DFT results

formula & space group & system & functional & remark & result & measured \\
\hline
orthorhombic La$_2$NBr$_2$F & Ibam & - & HSE06 hybrid DFT & - & theoretical smallest direct gap 3.65 eV & - \\
Y2FeSi2 & C2/m & - & r2SCAN meta-GGA & - & shear elastic modulus 68 GPa; modulus of elasticity 163 GPa & - \\
Mn3TeO6 & R-3 & - & r2SCAN+U, with HSE06's ε∞ & - & ω$_{max}$(Γ) with LO–TO splitting 725 cm⁻¹; static birefringence 0.286 & - \\
zinc-blende ZnSe & - & - & Boltzmann equation in r2SCAN+rVV10 & - & fractional contribution of intermode tunnelling to κ$_{ph}$ at T = 300 K from the phonon Boltzmann equation in r2SCAN 0.93 %; ratio of maximum to minimum directional lattice thermal conductivity at 300 K from the Boltzmann transport equation with the r2SCAN functional 1.00; lowest directional κ$_L$ at 300 K (r2SCAN, phonon BTE) 20.77 W/m-K; r2SCAN Boltzmann-equation mean phonon linewidth relative to frequency at 300 K 1.06 %; mean phonon thermal conductivity κ$_{ph}$ at 300 K calculated using r2SCAN with van der Waals corrections 20.8 W/m-K & thermal conductivity = 18 W/(m K) (300 K, CVD material) \\
Pb2EuI6 & P-31m & - & HSE06 hybrid DFT & - & theoretical E$_{gap}$ 2.73 eV & - \\
(010) orthorhombic Mg$_3$Ga$_3$Al surface & Imm2 & - & r2SCAN meta-GGA & - & E$_{surf}$ 0.75 J m-2 & - \\
orthorhombic ordered W$_{0.5}$Mo$_{0.5}$O$_2$ & Cmmm & - & Boltzmann equation in r2SCAN+U & without scattering by spins & ratio of κ$_{ph}$ along the most conductive direction to that along the least conductive (300 K, Boltzmann equation, r²SCAN+U) 2.58; lattice thermal conductivity along the least conductive direction at 300 K (BTE, r2SCAN+U) 25.72 W/m-K; Tr(κ$_{ph}$)/3 at 300 K from the phonon Boltzmann equation at the r2SCAN+U level 39.87 W/m-K & - \\
Ruddlesden-Popper Ba$_2$ZrO$_4$ & - & - & r2SCAN+rVV10 & - & volume 16.8 Å³/atom & volume = 17.16 Å³/atom (diffraction) \\
Sc4NiAu3 & P4/mmm & (104) surface, no spin & r2SCAN meta-GGA & - & E$_{surf}$ 1.24 J m-2 & - \\
SbCl5 & P63/mmc & - & r2SCAN+D4 & - & magnetic moment per atom 0.00 μB/atom & - \\
(20$\bar{1}$) monoclinic Zr$_2$FeNi$_6$ surface & C2/m & - & r2SCAN meta-GGA & - & workfunction 4.13 eV & - \\
B1 ScS & - & spin-orbit: if heavy & isotropic Eliashberg theory in r2SCAN & - & isotropic Migdal–Eliashberg critical temperature 8.2 K & superconducting temperature = 4.8 K (by specific heat, on a polycrystal) \\